Computed values

## cubic Mn3TaC (space group #221)
DFT-r2SCAN results
cell volume per atom: 11.4 Å3/atom

## monoclinic W3Sc2N6 (space group #8)
DFT-r2SCAN results
cell volume per atom: 11.0 Å3/atom

## trigonal IrLiS2 (space group #164)
r²SCANh results
cell volume per atom: 15.8 Å3/atom

## Ba3B2 (space group P4/mmm)
DFT-r2SCAN results
cell volume per atom: 40.8 Å3/atom

## rhombohedral IrMg3O6 (space group #148)
DFT-r2SCAN results
cell volume per atom: 10.4 Å3/atom

## tetragonal Co4Mn3Ge (space group #123)
DFT-r2SCAN results
cell volume per atom: 11.5 Å3/atom

## monoclinic NiBaTe3 (space group #11)
DFT-r2SCAN results
cell volume per atom: 32.0 Å3/atom

## Pt3GeSe5 (space group P-1)
r²SCAN+rVV10 results
cell volume per atom: 20.5 Å3/atom

## orthorhombic W2NiO6 (space group #60)
r²SCAN+U results
cell volume per atom: 11.0 Å3/atom

## orthorhombic GaPdS3 (space group #58)
r²SCAN+rVV10 results
cell volume per atom: 20.5 Å3/atom

## hexagonal Ti4PtN3 (space group #194)
DFT-r2SCAN results
cell volume per atom: 11.1 Å3/atom

## orthorhombic W2Ta2Ba5O13 (space group #63)
DFT-r2SCAN results
cell volume per atom: 14.4 Å3/atom

## trigonal Zr3O2 (space group #152)
DFT-r2SCAN results
cell volume per atom: 15.2 Å3/atom

## monoclinic Sn2CrO6 (space group #14)
r²SCAN+U+rVV10 results
cell volume per atom: 11.2 Å3/atom

## rhombohedral SnCrSrAs2 (space group #160)
DFT-r2SCAN results
cell volume per atom: 25.6 Å3/atom

## rhombohedral Ru2O3 (space group #167)
DFT-r2SCAN results
cell volume per atom: 10.5 Å3/atom

## ScTi3Sb4 (space group Fmmm)
r²SCAN+rVV10 results
cell volume per atom: 20.8 Å3/atom

## orthorhombic ZnBa2Sb2 (space group #72)
r²SCAN+rVV10 results
cell volume per atom: 35.6 Å3/atom
lab value: volume = 35.37 Å³/atom (200 K, diffraction)

## monoclinic Ni3CoWTa3B4 (space group #6)
DFT-r2SCAN results
cell volume per atom: 10.6 Å3/atom

## orthorhombic SnHfF8 (space group #65)
DFT-r2SCAN results
cell volume per atom: 13.1 Å3/atom

## orthorhombic In2YN3 (space group #31)
DFT-r2SCAN results
cell volume per atom: 15.3 Å3/atom

## Ge2Si3Se5 (space group C2)
r²SCAN+rVV10 results
cell volume per atom: 25.2 Å3/atom

## cubic Sn12Fe4Y3Na (space group #223)
DFT-r2SCAN results
cell volume per atom: 22.5 Å3/atom

## tetragonal PdNb2Sc (space group #99)
DFT-r2SCAN results
cell volume per atom: 18.3 Å3/atom